Computed values

| crystal | space group | system | method | remark | calculated energy gap [eV] | experiment |
|---|---|---|---|---|---|---|
| CaCd2Sb2 | #164 | - | HSE06@PBE | doubtful: the step to a band edge, which was taken from another method's bands, may not hold here | 0.40 | - |
| Ge2BiSbS5 | #160 | - | r²SCAN+rVV10 | doubtful: the gap is so narrow that the bands may be crossed or inverted | 0.02 | - |
| CdZnSe2 | #160 | - | SCAN | - | 1.00 | CdZnSe2 (alloy, F-43m): band gap 2.1 eV (experimental value quoted from Adachi's 2009 compilation) |
| GeS | #160 | +2% uniaxial strain along [0001] | GLLB-SC | - | 0.51 | unstrained GeS (orthorhombic layered, Pnma): band gap 1.69 eV (80 K, optical absorption) |
| Ga3AlPSb3 | P3m1 | on the lattice of Ga3AlAsSb3 | LDA | - | 0.00 | - |
| InAl2As3 | #156 | on the lattice of InAl2Sb3 | B3PW91 | - | 0.00 | - |
| MgZn2Te3 | #44 | +1% biaxial strain in the (001) plane | mBJ | - | 2.59 | - |
| Sn6Ge3Si | #160 | - | GGA-PBE | - | 0.00 | - |
| Sr3V2O8 | R-3m | -1.2% uniaxial strain along [0001] | LDA | - | 3.59 | unstrained Sr3V2O8 (rhombohedral, R-3m): optical gap 3.85 eV (fundamental absorption boundary, optical absorption) |
| MgSnZn2O4 | #111 | - | PBE0@PBE | - | 2.06 | - |
| SnO2 | #20 | - | GGA-PBEsol | - | 2.02 | SnO2 (tetragonal, P42/mnm): band gap 3.6 eV |
| ZrVSi2 | #26 | - | revTPSS | - | 0.00 | - |
| NbMoS3 | #11 | +2.25% shear strain between [001] and [010] | PW91 | - | 0.00 | - |
| 2H-SiC | - | started as wurtzite | GGA-PBE | - | 2.31 | band gap 3.3 eV (2H, 298 K, indirect, approximate) |
| Ba2TiSnO6 | #123 | - | LDA | - | 1.89 | - |
| HfZr2TiO8 | #8 | -3.6% uniaxial strain along [100], other dimensions held | GGA-PBEsol | - | 2.86 | - |
| NaH4BO4 | #14 | at 1 GPa | r²SCAN+rVV10 | - | 5.73 | - |
| B6N5P | #189 | - | rev-vdW-DF2 | - | 1.09 | - |
| ZrO2 | Pca21 | -3.6% biaxial strain in the (100) plane | GGA-PBE | - | 3.70 | ZrO2 (phase not stated): band gap 5.8 eV (gate oxide) |
| Cd4HgZnS6 | #8 | at 3 GPa | HSE06@PBE | - | 1.79 | - |
| MnGaGe | P4/nmm | -1% biaxial strain in the (100) plane | GGA-PBE | - | 0.00 | - |
| Cd2SeTe | #156 | at 8 GPa | GW (G0W0@PBE) | - | 1.08 | - |
| SrCaZr2O6 | #123 | on the lattice of SrCaTi2O6 | GGA-PBE | - | 3.56 | - |
| AlGa3O6 | #148 | - | r²SCAN | - | 4.15 | Al0.5Ga1.5O3 (alloy, monoclinic beta, C2/m): band gap 5.15 eV (film, XPS energy loss onset) |